Ta3NbW8 (P3m1, no. 156), neutral V_{W} (site 2 of 8), 36-site supercell, all Δμ = 0 relative to the elemental phases by DFT-r2SCAN => defect formation energy 4.82 eV
Ti2In5(100) (P4/mbm, no. 127), 14.9 Å slab by DFT (LDA) => computed band gap 0.00 eV [experiment: bulk Ti2In5 (P4/mbm): band gap = 0 eV (metallic, no gap)]
Pb8Te (I4/mmm, no. 139) by HSEsol => computed band gap 0.00 eV
NiCu3 (R-3m, no. 166) by DFT-PBEsol => density of states within about 0.4 eV of the Fermi level 0.705 states/eV per atom, shear modulus (Hill average) 63.08 GPa, Young's modulus (Hill average) 169.9 GPa, elastic constant C11 295.8 GPa, elastic constant C12 139.1 GPa, elastic constant C13 119.5 GPa
Sn3TeSe8, Bi_{Se} (next to 3 Sn) in a sheet, 1 out of 24 by vdW-DF2 (remark: doubtful) => work function 6.20 eV
Cs2Pt3S4 (Fmmm, no. 69), neutral Pt_{S}, calculated in a cell of 36 atoms by DFT-HSE06 => computed widest gap near the Fermi level 2.317 eV, computed gap between filled and empty levels 2.317 eV
Mg2Cu (Fddd), (010) surface, 4.5 Å film by EAM (force field) => surface energy 0.65 J/m²
D022 VAl3, Ru_{Al} (site 2 of 2), 1 out of 27 by DFT-PBEsol => density of states within about 0.4 eV of the Fermi level 0.519 states/eV per atom